DFT results

Q: What does r2SCAN give for C14 TaCo2 (space group P6_3/mmc, no. 194) (+4.5% [11-20] uniaxial strain)?
A: The mean atomic volume is 12.6 Å^3/atom.
When unstrained TaCo2 (Fd-3m) is measured, the volume is 12.59 Å³/atom (diffraction).

Q: What does r²SCAN+D3(BJ) give for As4Se3 (space group R-3m, no. 166)?
A: The mean atomic volume is 22.8 Å^3/atom.